r²SCAN gives the gadolinium molybdenum carbide GdMo4C4 in I4/m a volume of 12.7 Å³/atom.

r2SCAN+rVV10 predicts that hemimorphite (Zn4Si2O7(OH)2·H2O) has a volume of 11.4 Å³/atom. Measurements on it find a volume of 11.48 Å³/atom (diffraction).

r²SCAN gives the yttrium thorium oxide Y2Th5O13 in P1 a volume of 15.0 Å³/atom.

r²SCAN gives Gd6PdGa3 intermetallic in C2/m a volume of 25.2 Å³/atom.

r²SCAN gives Ba3Zr3O6(BO3)2 in P-62m a volume of 14.5 Å³/atom.

r²SCAN predicts that SrAu3Zn2 intermetallic in P6/mmm has a volume of 20.1 Å³/atom.

r²SCAN predicts that FLi4O4V in P21 has a volume of 10.4 Å³/atom.

r²SCAN gives thiospinel MgS4Ti2 a volume of 19.8 Å³/atom.

r²SCAN predicts that the iron arsenide Fe7As in I4/mmm has a volume of 12.2 Å³/atom.

r2SCAN+rVV10 gives TiOF (titanium(III) oxyfluoride) in P21/m a volume of 11.3 Å³/atom.

PBE gives α-AgSbS2 in C2/c a volume of 24.7 Å³/atom. In experiments on it, the volume is 23.17 Å³/atom (diffraction).

PBE gives Hf(CN2)2 (hafnium carbodiimide) in Pn-3m a volume of 29.9 Å³/atom.

r2SCAN+rVV10 predicts that Ca(OH)2 (calcium hydroxide) in Pmn21 has a volume of 10.2 Å³/atom. Experimentally, Ca(OH)2 (P-3m1) has a volume of 10.96 Å³/atom (diffraction).

r²SCAN gives Rb2Li4UO6 in P1 (no spin) a volume of 14.4 Å³/atom.

r²SCAN gives MnS (manganese sulfide) in P63/mmc a volume of 17.4 Å³/atom. Experimentally, MnS (F-43m) has a volume of 21.95 Å³/atom (diffraction).

r²SCAN gives LaLuAl2O6 in Imm2 a volume of 10.5 Å³/atom.

r²SCAN predicts that Li2AuF6 in P42/mnm has a volume of 11.5 Å³/atom.

r²SCAN predicts that the europium nickel phosphide EuNiP in P63/mmc has a volume of 18.4 Å³/atom.

PBE predicts that CGd2Se in P63/mmc has a volume of 21.1 Å³/atom.

r²SCAN predicts that B1 strontium selenide has a volume of 30.9 Å³/atom. Measurements on it find a volume of 30.23 Å³/atom (diffraction).

PBE+U predicts that the barium chromium oxide BaCr3O6 in C2/m has a volume of 14.2 Å³/atom.

r²SCAN predicts that Li3Sc2CuGa2 in I-42d has a volume of 15.2 Å³/atom.

r²SCAN predicts that the osmium rhenium oxide Os2ReO6 in P42/mnm has a volume of 10.8 Å³/atom.

r²SCAN gives Os2TaIn intermetallic in Fm-3m a volume of 16.2 Å³/atom.